Formula; Space group; System; Functional; Remark; Result; experiment
Na2CuSbS4; I-42m; -; PET-MAD-S 1.6 (machine-learned potential); -; lowest zone-centre optic mode frequency (negative when imaginary) 75.05 cm⁻¹; -
PtTi8; I4/mmm; -; GGA-PBEsol; -; average volume per atom 16.1 A^3/atom; -
Au4Eu2GaGe3; P-4m2; -; MS-B86bl; -; net spin moment 1.36 μB per atom; -
AsKSn; P63mc; biaxially strained by +2% in the (10-10) plane; r2SCAN meta-GGA; -; "harmonic mean of the directional hole effective masses 0.382 m₀; strain energy 4.284 meV per atom; average in-plane stress (tensile positive) 1.077 GPa"; -
AuNiSn4; I-4m2; -; BEEF-vdW; -; N(E) within ~0.2 eV of E_F 0.524 states/eV per atom; -
Ca2Ga4Li3Ni; P-4m2; -; rVV10; doubtful: it includes the strain energy of another functional's geometry; formation energy per atom -0.29 eV/atom; -
CoCsH6Pb; Cm; -; GGA-PBEsol; -; average volume per atom 13.7 A^3/atom; -
N2SSr2; C2/c; -; PET-OMat-S (machine-learned potential); -; formation energy per atom -1.15 eV/atom; -
CeCoGeH; P4/nmm; -; SCAN; -; calculated bandgap energy 0.00 eV; -
MgO3V; R-3; ferromagnetic; HISS; -; calculated bandgap energy 3.79 eV; -
Re3S4TaTe4; Pm; -; r²SCAN+rVV10; -; N(E) within ~0.4 eV of E_F 0.202 states/eV per atom; -
HfSSe; P63mc; +0.75% uniaxial strain along [1-100]; r²SCAN+rVV10; -; average volume per atom 24.1 A^3/atom; -
InLu5Ru4; P4/mmm; keeping the Sc5Ru4In lattice; PET-OMat-S (machine-learned potential); -; "G_Hill 64.65 GPa; polycrystalline Young's modulus (Hill) 171.1 GPa; elastic constant C11 269.2 GPa; elastic constant C12 113.7 GPa; elastic constant C13 114.2 GPa; elastic constant C33 232.6 GPa"; -
V8W; I4/mmm; -; PET-OMAD-S (machine-learned potential); -; average volume per atom 13.3 A^3/atom; -
Ba3GeAlSn2; Imm2; -3% uniaxial strain along [100]; r²SCAN+D3(BJ); -; "N(E) within ~0.2 eV of E_F 0.487 states/eV per atom; strain energy 6.695 meV per atom; uniaxial stress (tension positive) -2.079 GPa"; -
As2CuO4; P42/mbc; -; rev-vdW-DF2; doubtful; harmonic mean of the directional hole effective masses 3.046 m₀; -
CCdCo2Rh; P4/mmm; -; SevenNet-0 (machine-learned potential); -; B_0 185 GPa; -
CuNi3P4Sr2; P-4m2; -; r2SCAN meta-GGA; -; N(E) within ~0.2 eV of E_F 0.470 states/eV per atom; -
Fe2O7P2; C2/m; -; PBE0; -; net spin moment 0.73 μB per atom; -
CdSe2Te; C2/m; -; r²SCAN+D3(BJ); -; lowest zone-centre optic mode frequency (negative when imaginary) -54.67 cm⁻¹; -
ZrNb2MoGe4; R-3m; -; TASK; -; N(E) within ~0.2 eV of E_F 0.827 states/eV per atom; -
Al4AsGaP4; R3m; -; HSE06 hybrid DFT; -; formation energy per atom -0.66 eV/atom; -
Cu2HgGeSe2Te2; Amm2; -; SG4; -; calculated bandgap energy 0.00 eV; -
SbTeU; P4/nmm; -; r2SCAN meta-GGA; -; average volume per atom 29.4 A^3/atom; volume = 28.15 Å³/atom (diffraction)
rock salt CdS; -; biaxially strained by +1.2% in the (111) plane; GGA-PBEsol; -; "strain energy 2.335 meV per atom; average in-plane stress (tensile positive) 1.565 GPa"; -
CoNb6; I4/mmm; +1.5% uniaxial strain parallel to [001]; GFN1-xTB (tight binding); -; average volume per atom 17.3 A^3/atom; -
hexagonal O8U3; -; -; SevenNet-0 (machine-learned potential); without LO-TO splitting; highest Γ-point phonon frequency 525 cm⁻¹; -
SrHOBr; P63mc; -; SevenNet-0 (machine-learned potential); -; average volume per atom 21.0 A^3/atom; -
Cd4S4SeZn; P1; -1.5% uniaxial strain parallel to [010]; HSE06 hybrid DFT; -; average volume per atom 24.8 A^3/atom; -
Cd2N2Sr; P-3m1; -; vdW-DF3-opt2; -; "elastic constant C44 58.07 GPa; ν_H 0.270; polycrystalline P-wave velocity 4.872 km/s; transverse sound velocity v_t of the polycrystalline aggregate 2.736 km/s; Debye temperature Θ_D from the average sound velocity 355.6 K"; -
CGeSi8; R3m; uniaxial [11-20] strain of -4.5%, laterally clamped; SevenNet-l3i5 (machine-learned potential); -; "strain energy 15.74 meV per atom; uniaxial stress (tension positive) -6.005 GPa"; -
Au2NiSn; P4/mmm; -; MACE-MPA-0 (machine-learned potential); -; B_0 96 GPa; -